First-principles data

| crystal | symmetry | case | expt. | functional | remark | calculated energy band gap [eV] |
|---|---|---|---|---|---|---|
| HgSO4 (mercuric sulfate) | Pmn21, orthorhombic | - | band gap 4.13 eV (298 K, UV-Vis-NIR transmittance) | GGA-PBE | - | 1.43 |
| ordered In0.5Al0.5N | P3m1, trigonal | - | In0.5Al0.5N (alloy, wurtzite, P63mc): optical gap 2.56 eV (film, sputtered on sapphire, degenerate n-type 10^20-10^21 cm-3, Burstein-Moss shifted) | HSEsol | - | 2.05 |
| Mo3Se5S | - | free-standing 2D crystal | - | HSE | - | 1.96 |
| HfO2 | Pca21 | +1.2% biaxial strain in the (001) plane | unstrained HfO2 (phase not stated): band gap 5.5 eV (bulk) | GGA-PBEsol | - | 4.32 |
| ordered Ge0.25Si0.75O2 | C2/m, monoclinic | +0.5% isotropic strain within the (100) plane | - | HSE06@PBE | - | 5.43 |
| Ga2AsCl | Pmn21, orthorhombic | -2% isotropic strain within the (001) plane | - | HSE06@PBE | - | 1.68 |
| calcite-type aluminum orthoborate | R-3c, rhombohedral | - | - | HSE06@PBE | - | 7.98 |
| PbZn5SeTe5 | P3m1, trigonal | - | - | HSE06@PBE | doubtful: the step to a band edge, which was taken from another method's bands, may not hold here | 0.91 |
| Hf3W3Al2C4 | P3m1, trigonal | - | - | SCAN | - | 0.00 |
| SnCdSe2 | - | free-standing 2D crystal, uniaxially strained by +0.75% along a shortest lattice vector | - | r²SCAN | - | 1.68 |
| wurtzite CdSe | P63mc | - | band gap 1.74 eV (hexagonal) | revPBE+D3(BJ) | - | 0.75 |
| SnBi2Te4 | I-4m2, tetragonal | - | - | TPSS | - | 0.00 |
| ordered Mg0.75Cd0.25O | Pm-3m, cubic | -1% isotropic strain within the (110) plane | - | WC | - | 1.06 |
| HfSSe | C2/m | +2.4% shear strain between [010] and [100] | - | HSE06@PBE | - | 1.11 |
| HfSiO4 (hafnium silicate) | Cmmm, orthorhombic | - | HfSiO4 (amorphous): band gap 6.0 eV | GW (G₀W₀@PBE) | - | 3.86 |
| BaSr2Ti3O9 | P4/mmm, tetragonal | -0.8% isotropic strain within the (001) plane | - | HSE03 | - | 2.92 |
| InGa2AsSb2 | I-4m2, tetragonal | [100] axis strained uniaxially by +1% | - | LDA | - | 0.00 |
| ZnTe | P63mc | at 6 GPa | ZnTe (F-43m) at ambient pressure: band gap 2.39 eV (2 K) | GGA-PBE | - | 1.83 |
| CuAu-ordered Ga0.5Al0.5As | - | - | - | LDA | - | 0.87 |
| Pd3CoB4 | Pm, monoclinic | - | - | GGA-PBEsol | - | 0.00 |
| Ba2ScTaO6 | P4/mmm, tetragonal | +1.5% isotropic strain within the (110) plane | unstrained Ba2ScTaO6 (Fm-3m): band gap 4.66 eV (powder, diffuse reflectance) | r2SCAN0 | - | 3.28 |
| Mg6S4TeSe | P3 | -1.2% biaxial strain in the (0001) plane | - | GGA-PBEsol | - | 2.57 |
| Ba2Hf2O5S | Pmmm, orthorhombic | - | - | PBE0@PBE | - | 4.33 |
| hexagonal boron nitride | - | [1-100] axis strained uniaxially by +3% | unstrained BN (hexagonal (α-BN), P63/mmc): band gap 6.0 eV (approximate) | GW (G₀W₀@PBE) | - | 4.92 |
| ZrWN2 | P3m1, trigonal | - | - | GGA-PBEsol | - | 0.00 |
| B20-type manganese monogermanide | - | under biaxial strain of +1.5% in the (001) plane, other dimensions fixed | unstrained MnGe (P213): band gap 0 eV (a metal, no gap) | GGA-PBE | - | 0.00 |
| BaPbZr2O6 | Pmm2 | +1% biaxial strain in the (001) plane | - | r²SCAN | - | 3.79 |
| WS2 | - | sheet | - | GGA-PBE | - | 1.82 |
| InGaAlN3 | Cm, monoclinic | -1.5% isotropic strain within the (001) plane | - | RPBE | - | 1.43 |
| baddeleyite (zirconia) | - | - | band gap 5.83 eV (monoclinic, direct) | PBE0@PBE | - | 6.31 |
| CaSO4 | Pmn21 | - | - | GGA-PBE | - | 5.73 |
| MnFeCo2 | P4/mmm, tetragonal | - | - | LDA | - | 0.00 |